YCuTe$_{2}$ (P6$_{3}$mc) by HSE06 => calculated band gap 1.11 eV; vs observed: YCuTe2 (low-temperature trigonal, P-3m1): band gap 0.6 eV (ceramic)
Cs$_{2}$AuScI$_{6}$ (P4/mmm) by r²SCAN+rVV10 => net moment 0.00 μB/atom
SbSeI (Pnma) by r2SCAN => mean electron mass 0.32 m_e
MgPdTe (F-43m) by r2SCAN => calculated band gap 0.00 eV